First-principles data

Formula & Symmetry & Case & Method & Remark & Result & observed \\
\hline
CoB & Pnma & at 5 GPa & GGA-PBE & doubtful & DOS near E_F (about ±0.2 eV) 0.184 states/eV per atom & - \\
TlAlO2 & Fd-3m & - & HSE06@PBE & - & calculated E_g (direct) 3.746 eV & - \\
bcc Ti & - & - & GGA-PBE & - & DOS near E_F (about ±0.2 eV) 2.302 states/eV per atom; average v_F 2.944 10⁵ m/s & - \\
ordered Sn₀.₁Ge₀.₉ & Imm2, no. 44 & -1% biaxial strain parallel to (100) & r2SCAN meta-GGA & - & cell parameter a 4.096 Å; b-axis length 20.19 Å; c lattice constant 5.706 Å; volumetric mass density 5.437 g/cm^3; mean nearest-neighbour distance 2.456 Å; shortest Sn–neighbor distance in the first coordination shell 2.583 Å & - \\
MnAs & P6₃/mmc, no. 194 & - & GGA-PBEsol & - & DOS near E_F (about ±0.2 eV) 0.704 states/eV per atom; average v_F 3.383 10⁵ m/s; degree of spin polarisation around E_F -15.21 %; maximum local spin moment 2.503 Bohr magnetons & ordered moment = 3.5 μB (NiAs type, powder, for Mn, 130 K, magnetic form factor extrapolated to zero scattering vector, neutron diffraction) \\
TiRhCu₂Al₈ & P422, no. 89 & - & GGA-PBEsol & - & DOS near E_F (about ±0.4 eV) 0.480 states/eV per atom & - \\
CsCl-type RuAl & - & +0.8% [001] uniaxial strain & GGA-PBE & - & lowest optical-branch frequency at the BZ center (negative for an imaginary mode) 305.6 1/cm & - \\
ordered GeS₀.₂₅Se₀.₇₅ & Pm, no. 6 & +1% equibiaxial strain in (001), other strain components zero & GW (G0W0 from PBE) & - & calculated E_g (direct) 1.409 eV & - \\
TiSi & Cmmm, no. 65 & -1% biaxial strain parallel to (010) & MACE-MPA-0 (machine-learned potential) & - & lowest optical-branch frequency at the BZ center (negative for an imaginary mode) 138.8 1/cm & - \\
wurtzite GaP & P6₃mc, no. 186 & - & GGA-PBEsol & - & cell parameter a 3.831 Å; c lattice constant 6.316 Å; volumetric mass density 4.167 g/cm^3; mean nearest-neighbour distance 2.351 Å; closest interatomic contact involving gallium 2.351 Å & GaP (P63mc): a = 3.842, c = 6.335 Å (nanostructure, synchrotron X-ray diffraction); GaP (zinc blende, F-43m): density = 4.1 g/cm³ (direct measurement) \\
BeZn₂S₂Te & Imm2, no. 44 & - & r²SCAN+D3(BJ) & - & effective mass of electrons 0.24 m_0 & - \\
Rb6NiO4 & P63mc & - & r2SCAN meta-GGA & - & magnetic moment per atom 0.2 Bohr magnetons per atom & - \\
GaBNP & P3m1, no. 156 & - & DFT-LDA & - & lowest optical-branch frequency at the BZ center (negative for an imaginary mode) 156.1 1/cm & - \\
HfSnO₄ & I4₁/a, no. 88 & at p = 12 GPa & r2SCAN meta-GGA & - & volumetric change -5.179 % & - \\
MnTe₂ & Pa3̄, no. 205 & at the lattice parameters of RuTe₂ & GGA-PBEsol & - & magnetic moment per atom 0.9 Bohr magnetons per atom & - \\
hcp Cd & - & - & GGA-PBE & - & lowest optical-branch frequency at the BZ center (negative for an imaginary mode) 31.46 1/cm & - \\